DFT results

monoclinic TiZrPb$_{2}$O$_{6}$ (space group #8) | HSE06 | electronic permittivity: 5.40 | refractive index: 2.32 | birefringence: 0.119 | reflectance below the gap: 0.159 | electronic polarisability: 19.6 Å³ per formula unit; vs measured: PbZr0.5Ti0.5O3 (alloy, P4mm): refractive index = 2.54 (film, ellipsometry at 633 nm); PbZr0.5Ti0.5O3 (perovskite, P4mm): electronic permittivity = 5.64 (film, spectroscopic ellipsometry)